Compound & Space group & Case & Method & Remark & Result & experimental value \\
\hline
W$_3$Ti$_3$C$_5$ & Cm, No. 8 & V$_{Ti}^{0}$ (site 1 of 2), 33-atom cell, chemical potentials of the pure elements & DFT-LDA & doubtful: it includes the strain energy of another functional's geometry & energy of formation 5.59 eV & - \\
Ga4Al2As5P & P1 & - & MS2 & doubtful: it includes the strain energy of another functional's geometry & energy of mixing ΔE$_{mix}$ (reference states: Ga$_2$AlP$_3$ and Ga$_2$AlAs$_3$, both in space group Cc) 4.257 meV/atom & - \\
ordered CdSe$_{0.2}$Te$_{0.8}$ & R3m, No. 160 & Sb$_{Te}$ (site 4 of 4), 25% Sb-doped & GGA-PBEsol & doubtful & net spin magnetisation per cell 0.175 Bohr magnetons; highest spin moment of any atom 0.051 Bohr magnetons & - \\
MoWTa (11$\bar{2}$0) surface & P3m1, No. 156 & t$_{film}$ = 9.1 Å & GGA-PBEsol & - & work function 4.70 eV & - \\
PbMg$_2$ (111) surface & Fm$\bar{3}$m, No. 225 & t$_{film}$ = 8.0 Å & GGA-PBE & - & mean distance to the closest neighbouring atom 2.922 Å; slab thickness d between the centres of the outermost atoms 5.235 Å; min. internuclear distance 2.859 Å & - \\
SrZnNF & P4/nmm & - & PET-MAD-S 1.6 (machine-learned potential) & - & atomic volume 14.2 A^3/atom & - \\
rock salt CsI & - & Se$_{I}$, 1-in-16 replacement & GGA-PBE & doubtful: it includes the strain energy of another functional's geometry & energy of substitution 2.53 eV & - \\
ordered Cd$_{0.5}$Zn$_{0.5}$O & P3m1, No. 156 & V$_{Zn}^{0}$ (site 1 of 2), 32 atoms/cell & GGA-PBEsol & doubtful: the moment doesn't fit the electron count, so bands are partly filled on this k-mesh & net spin magnetisation per cell 1.502 Bohr magnetons; highest spin moment of any atom 0.301 Bohr magnetons & - \\
fergusonite YNbO4 & C2/c & N substituting for O (3-fold site), 12.5% N & optB86b-vdW & - & net spin magnetisation per cell 1 Bohr magnetons; highest spin moment of any atom 0.474 Bohr magnetons & - \\
Si$_2$CGe (11$\bar{2}$0) surface & P3m1, No. 156 & t$_{film}$ = 3.4 Å & r²SCAN & doubtful: the gap is so narrow that the bands may be crossed or inverted & theoretical bandgap energy 0.14 eV & - \\
ordered Ga$_{0.5}$Al$_{0.5}$P & Cm, No. 8 & V$_{Ga}^{0}$ (site 2 of 2), 32 atoms/cell & GGA-PBE & doubtful: the moment doesn't fit the electron count, so bands are partly filled on this k-mesh & net spin magnetisation per cell 1.15 Bohr magnetons; highest spin moment of any atom 0.200 Bohr magnetons & - \\
ordered InSe$_{0.5}$S$_{0.5}$ & P$\bar{3}$m1, No. 164 & 2D form, 3-layer-thick film & PBE+D3(BJ) & doubtful & ionization potential (IP) 5.84 eV & - \\
Pb₃SSeTe (112̄0) & P3m1 & thickness t = 8.7 Å & r²SCAN & doubtful: it includes the strain energy of another functional's geometry & surface energy σ 0.27 J m⁻² & - \\
Ti$_2$ZrPb$_3$O$_9$ & Cmm2, No. 35 & Zr$_{Ti}^{0}$, 30 atoms/cell & GGA-PBEsol & - & average outward movement of the atoms coordinating the defect site 0.106 Å; maximum host-atom displacement 0.157 Å & - \\
Zn$_7$HgSeS$_7$ & Pm, No. 6 & - & GGA-PBE & - & conduction-band effective mass 0.15 m0 & - \\
pyrite-type GeO$_2$ & - & O$_{i}^{0}$, 24-atom host supercell, O-rich regime & LAK & doubtful: it includes the strain energy of another functional's geometry & energy of formation 4.79 eV & - \\
MoSSe & P$\bar{6}$m2, No. 187 & Se$_{i}^{0}$, 36 atoms/cell & MS2 & - & theoretical gap between the highest occupied and lowest unoccupied levels 0.099 eV & - \\
ordered GaTe$_{0.5}$Se$_{0.5}$ & P$\bar{3}$m1, No. 164 & - & PBE+D3(BJ) & - & theoretical max. energy gap near E$_F$ 0.408 eV; theoretical gap between the highest occupied and lowest unoccupied levels 0.408 eV & GaTe0.5Se0.5 (alloy, monoclinic, C2/m): band gap 1.8 eV (nanostructure, photoluminescence) \\
ZrSSe & P$\bar{6}$m2, No. 187 & I$_{Se}$, 1-in-8 replacement & PBE+D3(BJ) & - & a-axis length 3.603 Å; lattice constant c 12.46 Å; ⟨d⟩ from the doped site to its 3 NNs 2.955 Å; per-atom volume change ΔV/V$_0$ 1.917 % & - \\
LaRhSi3 & I4mm & (100) surface, 4.2 Å film & r²SCAN & - & work function 4.11 eV & - \\
β-Zr$_2$N$_2$S & - & N$_{S}^{0}$, 30 atoms/cell & GGA-PBEsol & - & average outward movement of the atoms coordinating the defect site -0.071 Å; maximum host-atom displacement 0.131 Å & - \\
CuGaSSe & Cc & (010) surface, 11.5 Å film & SevenNet-0 (machine-learned potential) & - & surface energy σ 0.36 J m⁻² & - \\
Ni$_2$YB$_2$C & I4/mmm, No. 139 & - & DFT-LDA & - & atomic volume 10.2 A^3/atom & - \\
TaIrSi2 & Pmn21 & (100) surface, 8.3 Å film & DFT-LDA & doubtful: it includes the strain energy of another functional's geometry & surface energy σ 1.67 J m⁻² & - \\
rutile HfO$_2$ (001) surface & - & t$_{film}$ = 6.4 Å & HSE06@PBE & - & theoretical bandgap energy 5.84 eV & HfO2 (phase not stated): band gap 5.6 eV (approximate, gate dielectric) \\
Sn$_2$NBr & - & 2D form & SevenNet-0 (machine-learned potential) & doubtful: it relaxed to a cell whose proportions differ from the given one's by over 8% & E$_f$ -0.17 eV atom⁻¹ & - \\
TiO$_2$ & - & slab model of the (100) surface, ~9 Å thick & GGA-PBEsol & - & CBM depth below vacuum 5.30 eV & - \\
PbBr$_2$ & P3m1, No. 156 & 2D form, number of layers: 1 & r2SCAN+rVV10 & - & cleavage energy 0.17 J m⁻² & - \\
MoNbSe$_4$ & P$\bar{6}$m2, No. 187 & Bi$_{Mo}$, 1-in-4 replacement & r2SCAN+D3(BJ) & - & energy of substitution 4.34 eV & - \\
Sb$_2$OS$_2$ & P4/nmm, No. 129 & 2D form, 2-layer-thick film & revPBE+D3(BJ) & - & ionization potential (IP) 4.42 eV & - \\
HgCd$_2$S$_2$Se & Cm, No. 8 & V$_{S}^{0}$ (next to 3 Cd and 1 Hg), 36 atoms/cell & DFT-LDA & - & average outward movement of the atoms coordinating the defect site -0.346 Å; maximum host-atom displacement 1.219 Å & - \\
ordered W$_{0.5}$Mo$_{0.5}$S$_2$ & P$\bar{6}$m2, No. 187 & Ta$_{W}$, 1-in-4 replacement & r2SCAN+D3(BJ) & - & energy of substitution -0.79 eV & - \\